First-principles data

When a (02-21) slab of Th3As3Te (R3c) is calculated with DFT-r2SCAN, the adsorption energy of whole NH3 in r2SCAN is -1.16 eV.

When He in an interstitial position in NaWO3 (Pnma) is calculated with DFT-r2SCAN, the change of the cell's net moment with one He atom added is 0.00 μB.

When sodium tetrasilicate (Na2Si4O9) (P-1) is calculated with DFT-HSE06, the computed band gap is 6.2 eV.

When LiAg4Cd7In4Se15I (P1) is calculated with HSEsol, the computed band gap is 1.3 eV.

When ScVO4 (P2/c) is calculated with DFT-HSE06, the computed least direct gap is 3.56 eV. In experiments on ScVO4 (I41/amd), the optical gap is 3.49 eV (77 K, lowest band of the luminescence excitation spectrum).

We ran DFT-r2SCAN on ZnBe4O5 (Cmc21) and found that its density is 3.92 g/cm³, its energy above competing phases is 43 meV/atom and its cohesive energy is 5.75 eV/atom.

We ran DFT-r2SCAN on Li6UZr2N6 (P-31m) and found that its shear modulus is 94 GPa and its Young's modulus is 229 GPa.

We ran DFT-r2SCAN on Co9Ga8Sb2 (P4/mmm) (remark: the magnetic order is undecided) and found that its largest atomic moment is 0.97 μB, its magnetisation is 0.05 T, its size of the spin polarisation at Fermi level is 13 % and its lead of parallel spins over the best other order is -35 meV per magnetic atom.

When In3AlO6 (R3) is calculated with DFT-r2SCAN, the volume is 12 Å³ per atom.

When ordered W0.5Mo0.5C (P-6m2) is calculated with DFT-r2SCAN, the shear modulus is 275 GPa and the Young's modulus is 665 GPa.

When Co2GeAs5 (C2/m) is calculated with DFT-r2SCAN, the computed band gap is 0.0 eV.

When OsAl2 (P6222) is calculated with DFT-r2SCAN, the net magnetic moment is 0.0 μB per atom.

When Ni10Cu8O (P-3m1) is calculated with DFT-r2SCAN, the bulk modulus is 175 GPa.

We ran DFT-r2SCAN on ZnBeO2 (Pmc21) and found that its density is 4.85 g/cm³, its energy above competing phases is 59 meV/atom and its cohesive energy is 4.96 eV/atom.

When Cs2NiSb2 (Cmcm) is calculated with DFT-r2SCAN, the net magnetic moment is 0.0 μB per atom.

When U2Ti (P6/mmm) is calculated with DFT-r2SCAN, the density is 16.00 g/cm³, the energy above competing phases is -99 meV/atom, the cohesive energy is 5.30 eV/atom and the states at Fermi level is 1.39 per eV per atom. Measurements on it find a density of 15.22 g/cm³.

We ran DFT-r2SCAN on MnFe6Co (P4/mmm) and found that its formation energy is 0.0 eV per atom.

When a (001) slab of Ti3Ta18Nb3Hg5Cd (Cm) is calculated with DFT-r2SCAN, the surface energy is 0.8 J/m².

We ran DFT-r2SCAN on MgNi4As2 (P42/mnm) and found that its shear modulus is 43 GPa and its Young's modulus is 119 GPa.

We ran DFT-r2SCAN on a (111) slab of CrB-type zirconium monosilicide and found that its work function is 4.1 eV.

When a (101) slab of MnP-type molybdenum monoarsenide is calculated with DFT-r2SCAN (remark: on (101), nearest to Mo), the barrier to splitting gaseous H2 in r2SCAN is 0.02 eV.

When MgZn2O3 (P61) is calculated with DFT-r2SCAN, the net magnetic moment is 0.0 μB per atom.

When Ba2NbO4 (I4/mmm) is calculated with DFT-r2SCAN, the surface energy of the lowest termination of the easiest face is 0.49 J/m².

When interstitial N in Sr3LaAl8 (Pmma) is calculated with BEEF-vdW, the change of the cell's net moment with one N atom added is 0.00 μB.

We ran DFT-r2SCAN on a (001) slab of CsLa4Zn2GeAsO5 (P2/m) and found that its surface energy is 0.3 J/m².

We ran G₀W₀@r²SCAN on WPN (P63mc) (start: r²SCAN) and found that its least direct gap by G0W0 from r2SCAN is 1.71 eV and its excess of the least direct gap over the band gap by G0W0 from r2SCAN is 0.25 eV.

We ran r²SCAN+rVV10 on a (210) slab of Cs10Mg7Zn3As10 (Pmm2) and found that its semilocal electron affinity is 2.33 eV and its semilocal ionisation energy is 3.30 eV.

When calcium peroxide (CaO2) (Pa-3) is calculated with DFT-HSE06, the computed least direct gap is 5.83 eV, the density is 3.01 g/cm³ and the energy above competing phases is 58 meV/atom. In experiments on CaO2 (I4/mmm), the density is 3.23 g/cm³.

We ran DFT-r2SCAN on a (101) slab of Sc4Zr2Cu8Be12Zn3 (I4/mmm) and found that its surface energy is 2.0 J/m².

We ran the study of a defect (r²SCAN+rVV10, along one configuration coordinate) on P replacing S in CdBeS2 (Pna21) and found that its room-temperature width of the acceptor's emission band is 0.34 eV and its defect's Huang-Rhys factor is 7.9.

We ran DFT-r2SCAN on Ti2TcFe (P4/mmm) and found that its largest atomic moment is 1.83 μB, its magnetisation is 0.14 T, its size of the spin polarisation at Fermi level is 38 % and its lead of parallel spins over the best other order is 48 meV per magnetic atom.

When a neutral vacant As site in VAs2O5 (C2/c) (As-rich chemical potentials) is calculated with r²SCAN+U, the formation energy is 2.5 eV.